Computed values

Q: What does PBE give for Cu2ZnSiSe4 (space group I-4)?
A: The V/N is 22 Å^3/atom.

Task: estimate the PET-OMAD-S (machine-learned potential) result for ordered InSb0.5P0.5 (space group P-4m2, No. 115).
Answer: V/N 30 Å^3/atom

Q: What does PET-OMat-S (machine-learned potential) give for CoIrGeSi (space group P21, No. 4)?
A: The V/N is 13 Å^3/atom.

Task: estimate the r²SCAN result for InAl3N4 (space group P3m1).
Answer: V/N 12 Å^3/atom

In the lab, ZnBaF4 (Cmc21) shows a volume of 14.79 Å³/atom (50 K, diffraction).
Task: estimate the PET-MAD-S 1.6 (machine-learned potential) result for ZnBaF4 (space group Cmc21, No. 36).
Answer: V/N 15 Å^3/atom

In the lab, SnSe (Fm-3m) shows a volume of 27.27 Å³/atom (diffraction).
Q: What does PET-OMat-S (machine-learned potential) give for NaCl-type SnSe?
A: The V/N is 28 Å^3/atom.

Task: estimate the PBEsol result for GaAlIn2O6 (space group R3, No. 146).
Answer: V/N 11 Å^3/atom

Q: What does PBEsol give for Ge3N4 (space group I-43d)?
A: The V/N is 11 Å^3/atom.

Q: What does PET-OMat-S (machine-learned potential) give for PbSn2SeTe2 (space group P3m1, No. 156)?
A: The V/N is 32 Å^3/atom.

Task: estimate the PBEsol result for In3NP2 (space group P3m1, No. 156).
Answer: V/N 22 Å^3/atom

Q: What does LDA give for Sn3SiGe5C9 (space group P31m, No. 157)?
A: The V/N is 13 Å^3/atom.

Task: estimate the PET-MAD-S 1.6 (machine-learned potential) result for ordered Al0.25Ga0.75As (space group Pm-3m, No. 221).
Answer: V/N 19 Å^3/atom

Q: What does rev-vdW-DF2 give for SnSTe (space group P3m1, No. 156)?
A: The V/N is 27 Å^3/atom.

Q: What does PET-OMat-S (machine-learned potential) give for Ga6P5N (space group P31m, No. 157)?
A: The V/N is 19 Å^3/atom.

Task: estimate the r²SCAN result for Na2PtC2 (space group P-3m1).
Answer: V/N 18 Å^3/atom

Task: estimate the PBEsol result for SnS2 (space group Fd-3m).
Answer: V/N 23 Å^3/atom

Task: estimate the PBE+U result for Ti2ZrSi3O12 (space group P1, No. 1).
Answer: V/N 17 Å^3/atom

Task: estimate the PBE result for Re6V2ZrHf3 (space group P3m1, No. 156).
Answer: V/N 17 Å^3/atom

Task: estimate the PBEsol result for AuCsIBr2 (space group Fmmm, No. 69) (remark: doubtful).
Answer: V/N 35 Å^3/atom

Q: What does SevenNet-0 (machine-learned potential) give for LaScSi (space group I4/mmm)?
A: The V/N is 25 Å^3/atom.

Q: What does revPBE give for Ta3Cr2VC6 (space group P3, No. 143)?
A: The V/N is 11 Å^3/atom.

Q: What does PBEsol give for ZnLiPSe4 (space group I-4, No. 82)?
A: The V/N is 24 Å^3/atom.

Q: What does r²SCAN give for Y3LaN4 (space group Pm-3m, No. 221)?
A: The V/N is 16 Å^3/atom.

Q: What does PBE give for GaMnGe (space group P4/nmm, No. 129)?
A: The V/N is 15 Å^3/atom.